Simulation summary

| Crystal | Space group | System | experiment | Method | Result |
|---|---|---|---|---|---|
| yttrium manganese cobalt germanide YMn2Co4Ge6 | Cmmm, orthorhombic | double counting: fixed, bands: r2scan, kelvin: 600 | - | r²SCAN+DMFT at 600 K with a fixed double counting, paramagnetic | energy gap from paramagnetic DMFT 0.0 eV; largest PM-state long-lived site magnetic moment along one axis calculated with DMFT 2.35 Bohr magnetons; largest instantaneous local magnetic moment along one axis from DMFT 2.85 Bohr magnetons |
| calcite-type AlBO3 | - | - | - | r²SCAN | mass per unit volume 3.60 g cm⁻³; energy above the convex hull of competing phases 2 meV per atom; cohesive energy Ec 6.62 eV atom⁻¹ |
| AlNbO4 | C2/m | - | - | HSE06 | computed band-gap energy 3.23 eV |
| paramontroseite VO2 | - | - | - | HSE06 | largest site-resolved magnetic moment 0.78 Bohr magnetons; volume magnetization μ0M 0.36 T; ferromagnetic stabilization energy relative to the lowest competing magnetic order 4 meV per magnetic atom |
| La3Th3Si4 | Amm2 | - | - | r²SCAN | shear modulus 37 GPa; elastic modulus (E) 96 GPa |
| LaMg3H8 | Pm-3m | - | - | r²SCAN | magnetization M 0.00 μB per atom |
| Y-Cu-Pb compound YCuPb | P63mc, hexagonal | - | - | r²SCAN | shear modulus 51 GPa; elastic modulus (E) 125 GPa |
| Th-Fe-Al compound ThFe4Al8 | I4/mmm, tetragonal | - | - | r²SCAN | volume 15.0 Å3/atom |
| copper aluminum tin selenide CuAlSnSe4 | I-4, tetragonal | - | - | AFQMC on cohesion (with the RPA's size correction) | AFQMC cohesive energy 3.64 eV atom⁻¹; correlation fraction of the cohesive energy (E_coh^corr/E_coh) 46.1 % |
| Gd-Zn-Ga compound GdZnGa | P63/mmc, hexagonal | (10-13) slab | - | r²SCAN | work function Φ 3.43 eV |
| lithium scandium chloride Li3ScCl6 | C2, monoclinic | - | - | r²SCAN | bulk modulus 21 GPa |
| lithium manganese oxide Li2Mn3O7 | P-1, triclinic | - | - | r²SCAN+U | bulk modulus 99 GPa |
| lutetium manganese oxide LuMnO3 | Pnma, orthorhombic | - | LuMnO3 (P63cm): smallest direct gap = 1.5 eV (film, direct Tauc plot) | r²SCAN+U | computed lowest direct bandgap 0.56 eV |
| CrB-type ScSi | Cmcm, orthorhombic | (010) slab | - | r²SCAN | specific surface energy 1.21 J m⁻² |
| Ac-Ni-Ga compound AcNiGa3 | I4mm, tetragonal | - | - | r²SCAN | shear modulus 44 GPa; elastic modulus (E) 113 GPa |
| MgCu2SiSe2S2 | C2, monoclinic | - | - | r²SCAN+rVV10 | mass per unit volume 4.18 g cm⁻³; energy above the convex hull of competing phases 27 meV per atom; cohesive energy Ec 4.03 eV atom⁻¹ |